How well do first-principles methods describe 3R-AgNiO2 (R-3m)?

Lattice constant a. Calculations give 2.904 Å with DFT (PBEsol) and 2.961 Å with DFT (PBE). In the lab it is 2.939 Å (diffraction).

Lattice constant c. Calculations give 18.24 Å with DFT (PBEsol) and 18.49 Å with DFT (PBE). Experiment gives 18.37 Å (diffraction).

Volume. Calculations give 11.47 Å³/atom with r²SCAN+U, 11.68 Å³/atom with DFT (PBE), 11.98 Å³/atom with PET-OMat-S (machine-learned potential), 11.31 Å³/atom with r2SCAN meta-GGA, 12.05 Å³/atom with CHGNet 0.3.0 (machine-learned potential) and 11.09 Å³/atom with DFT (PBEsol). In the lab it is 11.45 Å³/atom (diffraction).